Calculated properties

Task: estimate the PBEsol result for Ga2SeSTe [Cc].
Answer: volume per atom 26.7 Å3/atom

Task: estimate the SevenNet-l3i5 (machine-learned potential) result for In2Cd3O6 [R3m].
Answer: volume per atom 15.6 Å3/atom

Task: estimate the PBEsol result for Al3GaRh4 [P4/mmm].
Answer: volume per atom 13.2 Å3/atom

Experimentally, Ta2CaO6 (Pnma) has a volume of 12.41 Å³/atom (diffraction).
Task: estimate the r2SCAN result for Ta2CaO6 [C2/m].
Answer: volume per atom 13.8 Å3/atom

Task: estimate the PET-OMat-S+D3(BJ) (machine-learned potential) result for PtO2 [P63mc].
Answer: volume per atom 12.0 Å3/atom

Q: What does r2SCAN-L give for Na2InScS4 [P-3m1]?
A: The volume per atom is 20.6 Å3/atom.

Q: What does HSE06 give for Zr2N [Pnnm]?
A: The volume per atom is 15.9 Å3/atom.

Q: What does PBEsol give for Cu6Ni4ZrHf [Immm]?
A: The volume per atom is 12.9 Å3/atom.

Q: What does rVV10 give for MgAl2Se4 [R-3m]?
A: The volume per atom is 24.8 Å3/atom.

Task: estimate the MACE-MPA-0 (machine-learned potential) result for Re2VNb [Fm-3m].
Answer: volume per atom 15.3 Å3/atom

Q: What does PBEsol give for TaInSe4 [P2/c] (uniaxial strain ε = -1% along [100])?
A: The volume per atom is 24.0 Å3/atom.

Task: estimate the r2SCAN result for Cd3SnSSe3 [R3m] (at a pressure of 0.5 GPa).
Answer: volume per atom 23.1 Å3/atom

Task: estimate the PET-OMAD-S (machine-learned potential) result for CuPt2 [P63/mmc].
Answer: volume per atom 14.0 Å3/atom

Task: estimate the r2SCAN result for CaMgIn [P4/nmm] (at 1 GPa).
Answer: volume per atom 27.2 Å3/atom

Q: What does GFN1-xTB (tight binding) give for SnSi2 [Imma]?
A: The volume per atom is 24.7 Å3/atom.

Q: What does SevenNet-0 (machine-learned potential) give for CrTiSi3C5 [P3m1]?
A: The volume per atom is 10.8 Å3/atom.

In experiments on unstrained BP (F-43m), the volume is 11.77 Å³/atom (diffraction).
Q: What does WC give for zinc-blende BP [F-43m] (uniaxial strain ε = -2% along [110])?
A: The volume per atom is 11.4 Å3/atom.

Task: estimate the PBEsol result for AuRbCsF6 [Cm] (under biaxial strain of +1% in the (010) plane).
Answer: volume per atom 18.3 Å3/atom

When unstrained CsNO3 (P31) is measured, the volume is 17.70 Å³/atom (diffraction).
Task: estimate the r2SCAN result for CsNO3 [Pmmn] (-1% biaxial strain in the (100) plane).
Answer: volume per atom 17.3 Å3/atom

Task: estimate the PET-OMAD-S (machine-learned potential) result for BaCa4Te5 [I4/mmm].
Answer: volume per atom 33.7 Å3/atom

Task: estimate the HSE06 result for ZnCdSeTe [I212121] (at a pressure of 8 GPa).
Answer: volume per atom 25.5 Å3/atom

Q: What does PBEsol give for Al8CuRhW2 [P312]?
A: The volume per atom is 14.6 Å3/atom.

Q: What does r2SCAN give for CuLiLa2Si2 [P-6m2]?
A: The volume per atom is 22.3 Å3/atom.

Q: What does HISS+SOC give for AlGaIn2Sb2As2 [P1]?
A: The volume per atom is 28.0 Å3/atom.

Q: What does r2SCAN-L give for SiPtO4 [I41md]?
A: The volume per atom is 9.5 Å3/atom.

Q: What does TM give for RhAsS [P213]?
A: The volume per atom is 16.1 Å3/atom.

Q: What does r2SCAN+D3(BJ) give for CaCdAsCl [R-3m]?
A: The volume per atom is 24.5 Å3/atom.

Task: estimate the PBEsol result for Sn4NiCo2 [R-3m].
Answer: volume per atom 17.7 Å3/atom

Task: estimate the PBEsol result for GaPtZrLi [F-43m] (under biaxial strain of +3% in the (001) plane).
Answer: volume per atom 15.8 Å3/atom

Q: What does HSE06 give for CsRbGe2F6 [Pm]?
A: The volume per atom is 22.6 Å3/atom.

In experiments on unstrained SeO2 (P42/mbc), the volume is 14.65 Å³/atom (173 K, diffraction).
Task: estimate the r2SCAN+D3(BJ) result for beta-SeO2 [Pmc21] (under biaxial strain of +1.6% in the (001) plane).
Answer: volume per atom 14.4 Å3/atom

Task: estimate the HSE06 result for TiTaWAl [F-43m].
Answer: volume per atom 16.3 Å3/atom